ZrVSe4 (Pc) | SevenNet-l3i5 (machine-learned potential) (remark: doubtful: it relaxed to a cell whose proportions differ from the given one's by over 8%) | enthalpy of formation: -0.82 eV atom⁻¹
SnGe2SiO8 (Cmmm) | MACE-MPA-0+D3(BJ) (machine-learned potential) | enthalpy of formation: -2.10 eV atom⁻¹
AgScS2 (R3m) | DFT (PBEsol) | enthalpy of formation: -1.27 eV atom⁻¹
LiScN2F2 (P21/c) | DFT (PBE) | enthalpy of formation: -2.05 eV atom⁻¹
Cs4Fe3CoF12 (R-3m) | PBE+U | enthalpy of formation: -2.73 eV atom⁻¹
In4P3Sb (Amm2) | r2SCAN meta-GGA | enthalpy of formation: -0.29 eV atom⁻¹
PtPdNi2Ge4 (Pm) | PET-OMat-S (machine-learned potential) | enthalpy of formation: -0.34 eV atom⁻¹
MnCo3 (Cmmm) | DFT (PBE) | enthalpy of formation: 0.11 eV atom⁻¹
rhombohedral YOF, initial structure: C2/m | WC (remark: doubtful: it includes the strain energy of another functional's geometry) | enthalpy of formation: -3.96 eV atom⁻¹; vs measured: formation enthalpy = -1235 kJ/mol (powder, 298 K, oxide melt drop solution calorimetry)
MnFeNi6 (Cmmm) | DFT (PBEsol) | enthalpy of formation: -0.09 eV atom⁻¹
stishovite (SiO2) (P42/mnm) | r2SCAN meta-GGA | enthalpy of formation: -2.88 eV atom⁻¹; vs measured: formation enthalpy = -874.4 kJ/mol (stishovite, 298 K)
SbTe3 (R3m) | PBEsol+SOC (remark: doubtful: it includes the strain energy of another functional's geometry) | enthalpy of formation: 0.05 eV atom⁻¹
TaTi3Si4 (Pmmm) | DFT (PBEsol) | enthalpy of formation: -0.53 eV atom⁻¹
HgMg3S3Se (P3m1) | MACE-MPA-0 (machine-learned potential) | enthalpy of formation: -1.06 eV atom⁻¹
rock-salt TaC (Fm-3m) | r2SCAN meta-GGA (remark: doubtful: it includes the strain energy of another functional's geometry) | enthalpy of formation: -0.72 eV atom⁻¹; vs measured: formation enthalpy = -0.7467 eV/atom (298 K)
Pb2HfNbO6 (P4/mmm) | DFT (PBEsol) | enthalpy of formation: -2.30 eV atom⁻¹
TiNbAl6 (C2/m) | DFT (PBEsol) (remark: doubtful: it includes the strain energy of another functional's geometry) | enthalpy of formation: -0.42 eV atom⁻¹
ZnC2Se2 (Pc) | DFT (PBEsol) | enthalpy of formation: 0.82 eV atom⁻¹
HfSi6C7 (R3m) | DFT (PBE) | enthalpy of formation: -0.18 eV atom⁻¹
Ga5SbSe9, atomically thin sheet | DFT (PBEsol) | enthalpy of formation: -0.43 eV atom⁻¹
GaAl4N5 (Imm2) | r2SCAN+D3(BJ) (remark: doubtful: it includes the strain energy of another functional's geometry) | enthalpy of formation: -1.43 eV atom⁻¹
Cr3WSb4 (P2/m) | MACE-MPA-0 (machine-learned potential) (remark: doubtful: it relaxed to a cell whose proportions differ from the given one's by over 8%) | enthalpy of formation: 0.25 eV atom⁻¹
NiGe2 (Cmce) | MACE-MPA-0 (machine-learned potential) | enthalpy of formation: -0.17 eV atom⁻¹
GeSiO4 (P2) | r2SCAN meta-GGA | enthalpy of formation: -2.38 eV atom⁻¹